Calculated properties

Within rev-vdW-DF2, FeSCl7 in #1 is found to have a magnetic moment per atom of 0.56 μ_B/atom.
Within r2SCAN, LaZrN2 in #166 ((0001) in-plane biaxial strain of +0.75%) is found to have an average DOS within approximately ±0.2 eV of the Fermi level of 0.265 states/eV per atom, an avg. Fermi velocity vF of 7.489 10⁵ m/s, an E_strained − E_unstrained of 1.497 meV/atom and a ⟨σ∥⟩ (tension positive) of 2.329 GPa.
Cr2MoVN4 in #156 (P3m1-ordered, unlike-pair fraction 4%) was studied in PBEsol, where its volume equals 8.5 Å3/atom.
When unstrained Ti3Ga (P63/mmc) is measured, the volume is 16.54 Å³/atom (diffraction). Within r2SCAN, Ti3Ga in #139 ((001) in-plane biaxial strain of +1%) is found to have a volume of 16.4 Å3/atom.